Computed values

HfEu2O4Cl2 (No. 139); DFT (r2SCAN); V/N 15.9 Å³/atom
RuMo5H5 (No. 156); DFT (r2SCAN); V/N 9.2 Å³/atom
Ru2PbO6 (No. 162); DFT (r2SCAN); V/N 13.5 Å³/atom
Tl3TaO4 (P63); hybrid DFT (HSE06); V/N 27.8 Å³/atom
Mo3WO12 (No. 6); DFT (r2SCAN); V/N 13.8 Å³/atom
SnCu2Tl2S4 (No. 21); HSEsol; V/N 22.0 Å³/atom; vs experiment: SnCu2Tl2S4 (Ibam): volume 22.58 Å³/atom (175 K, diffraction)
U3Rb2O9 (No. 47); DFT (r2SCAN); V/N 17.6 Å³/atom
half-Heusler AlLiGe; DFT (PBE); V/N 18.1 Å³/atom; vs experiment: volume 17.81 Å³/atom (293 K, diffraction)
Eu3S2F4 (I4/mmm); DFT (r2SCAN); V/N 17.1 Å³/atom
VLiK2O4 (No. 20); DFT (r2SCAN); V/N 15.5 Å³/atom; vs experiment: VLiK2O4 (C2/m): volume 15.24 Å³/atom (diffraction)
RhSbSe (No. 198); DFT (PBE); V/N 20.4 Å³/atom
Ga2Sr3O5Cl2 (No. 139); DFT (r2SCAN); V/N 15.3 Å³/atom; vs experiment: Ga2Sr3O5Cl2 (P21): volume 18.25 Å³/atom (diffraction)
LiMn2FeO4 (Pmn21); r2SCAN+U; V/N 12.2 Å³/atom
TlTi2C MAX phase; r2SCAN+rVV10; V/N 15.1 Å³/atom
Tl6SeI4 (No. 128); r2SCAN+rVV10; V/N 36.7 Å³/atom; vs experiment: volume 37.04 Å³/atom (diffraction)
Na2CO3 (No. 193); DFT (PBE); V/N 11.3 Å³/atom; vs experiment: Na2CO3 (C2/m): volume 11.56 Å³/atom (295 K, diffraction)
ZrVTe (P4/nmm); r2SCAN+rVV10; V/N 22.7 Å³/atom
NiYbSb (No. 216); DFT (r2SCAN); V/N 21.0 Å³/atom; vs experiment: volume 20.23 Å³/atom (diffraction)
TaAsO4 (No. 9); DFT (r2SCAN); V/N 13.4 Å³/atom
Bi3PbMg2Rb3 (No. 67); r2SCAN+rVV10; V/N 37.6 Å³/atom
CdNi3H (No. 221); DFT (r2SCAN); V/N 10.3 Å³/atom
ZnAgMgLa (No. 216); DFT (r2SCAN); V/N 22.8 Å³/atom
NdThGeP (I-4m2); r2SCAN+rVV10; V/N 26.6 Å³/atom
SnAg2K2Se4 (No. 13); r2SCAN+rVV10; V/N 27.5 Å³/atom; vs experiment: volume 27.74 Å³/atom (diffraction)
V2K4O7 (No. 12); DFT (r2SCAN); V/N 17.4 Å³/atom
YBaCsF6 (No. 146); hybrid DFT (HSE06); V/N 28.4 Å³/atom
YCo4Ni (P6/mmm); DFT (r2SCAN); V/N 13.7 Å³/atom
YPtCd2 (Pmmn), no spin; DFT (r2SCAN); V/N 21.6 Å³/atom
Ru3Th7 (No. 186); DFT-LDA; V/N 25.3 Å³/atom
P3N5H4Br6 (No. 1); r2SCAN+D4; V/N 20.4 Å³/atom
PBr2Cl (No. 2); r2SCAN+rVV10; V/N 30.4 Å³/atom
TiMnI4 (No. 166); r2SCAN+U+rVV10; V/N 34.3 Å³/atom